{"formula": "rock-salt NZr", "sg": "Fm-3m, cubic", "case": "+1.6% equibiaxial strain in (110), other strain components zero", "xc": "OFR2", "computed energy band gap [eV]": 0.00, "measured": "unstrained NZr (Fm-3m): band gap = 0 eV (a metal, no gap)"}
{"formula": "Ag3FO4S", "sg": "P-43m, cubic", "xc": "r²SCAN", "mass density [g/cm3]": 5.845, "average nearest-neighbor distance [Å]": 1.927, "cell parameter a [Å]": 4.995, "avg. NN distance at the S site (4 neighbors) [Å]": 1.485}
{"formula": "Li4PoTe", "sg": "P4/mmm, tetragonal", "xc": "r²SCAN", "atomic volume [Å^3/atom]": 24.1}
{"formula": "PbSeSnTe", "sg": "P21/m, monoclinic", "case": "under +2.4% shear between [100] and [010]", "xc": "HSE06", "computed minimum direct energy gap [eV]": 0.522}
{"formula": "inverse Heusler Mn2RuSn", "case": "-1.5% equibiaxial strain in (111), other strain components zero", "xc": "r²SCAN", "DOS near EF (about ±0.2 eV) [states/eV per atom]": 0.329, "mean Fermi velocity ⟨vF⟩ [10⁵ m/s]": 4.791, "spin polarization near the Fermi level [%]": 58.65, "highest spin moment of any atom [μB]": 3.964, "E_strained − E_unstrained [meV/atom]": 8.485, "average in-plane stress (tensile positive) [GPa]": -6.030}
{"formula": "AlBrH", "sg": "Immm, orthorhombic", "xc": "HISS", "computed energy band gap [eV]": 1.12}
{"formula": "AgHfZr4", "sg": "P4/mmm, tetragonal", "xc": "LAK", "DOS near EF (about ±0.2 eV) [states/eV per atom]": 1.009}
{"formula": "O2PbV", "sg": "R-3m, rhombohedral", "xc": "optB88-vdW", "computed energy band gap [eV]": 0.00}
{"formula": "Ag2Au3", "sg": "C2/m, monoclinic", "case": "+2.4% equibiaxial strain in (001), other strain components zero", "xc": "MGGAC", "DOS near EF (about ±0.2 eV) [states/eV per atom]": 0.254}
{"formula": "ordered Ta0.5Nb1.5PN", "sg": "Cm, monoclinic", "xc": "PET-OMAD-S (machine-learned potential)", "polycrystalline transverse sound velocity [km/s]": 3.499, "Debye temperature derived from elastic moduli [K]": 490.7}
{"formula": "ordered Hf0.2Zr0.8", "sg": "Immm, orthorhombic", "case": "under biaxial strain of +2% in the (010) plane", "xc": "PBEsol", "frequency of the lowest Γ-point optical mode (negative values denote imaginary frequencies) [cm^-1]": 77.07}
{"formula": "CuInGe", "sg": "F-43m", "case": "on the lattice of LiInGe", "xc": "PBEsol", "computed energy band gap [eV]": 0.00}
{"formula": "AgAu3Zn4", "sg": "R-3m, rhombohedral", "case": "external pressure of 10 GPa", "xc": "AM05", "DOS near EF (about ±0.2 eV) [states/eV per atom]": 0.225}
{"formula": "Mg5ZnO6", "sg": "P-4m2", "case": "at 3 GPa", "xc": "PET-OMAD-S (machine-learned potential)", "isotropic average of the lattice thermal conductivity tensor at 300 K [W m-1 K-1]": 24.57, "κL (⊥ c, 300 K) [W m-1 K-1]": 22.86, "phonon thermal conductivity along the c-axis at 300 K [W m-1 K-1]": 28.00, "mean phonon thermal conductivity κph at 300 K, excluding phonon-isotope scattering [W m-1 K-1]": 25.95}
{"formula": "NiPdSn4", "sg": "R-3m, rhombohedral", "xc": "PET-OMat-S (machine-learned potential)", "incompressibility [GPa]": 74}
{"formula": "CsRbPb2I6", "sg": "Pmn21", "xc": "r²SCANh+SOC", "remark": "doubtful: it includes the strain energy of another functional's geometry", "CsPbI3–RbPbI3 mixing energy (Pnma endmembers as reference) [meV/atom]": -0.324}